DFT results

| compound | space group | system | method | remark | result | expt. |
|---|---|---|---|---|---|---|
| Ba2NCl | R-3m | - | rSCAN | - | volume per atom 27.6 Å3/atom | - |
| BaAl2Sn3 | P6/mmm | on the lattice of BaGa2Sn3 | r2SCAN | doubtful | DOS near EF (about ±0.2 eV) 0.449 states/eV per atom | - |
| MnRuAl | P4/nmm | on the lattice of MnFeAl | optB88-vdW+SOC | - | DOS near EF (about ±0.2 eV) 0.974 states/eV per atom | - |
| zinc monosulfide (ZnS) | R3m | (0001) plane strained biaxially by +3% | PET-OMAD-S (machine-learned potential) | without LO-TO splitting | highest Γ-point phonon frequency 327 cm-1 | unstrained ZnS (F-43m): highest zone-centre phonon = 277 cm⁻¹ (Raman scattering at room temperature) |
| VIrAl2 | P4/mmm | - | PBEsol | - | bulk modulus K 194 GPa | - |
| α-VIr | Cmmm | -1.5% strain applied along the [100] axis | LDA | - | lowest Γ-point phonon frequency excluding acoustic modes (imaginary reported as negative) 126.2 cm-1 | - |
| YGe3 | Cmcm | - | PBEsol | - | DOS near EF (about ±0.2 eV) 0.312 states/eV per atom | - |
| B2 cobalt monosilicide | - | - | AM05 | - | formation energy from the elements -0.57 eV atom⁻¹ | CoSi (FeSi type, P213): formation enthalpy = -24 kcal/mol, or -0.52 eV/atom |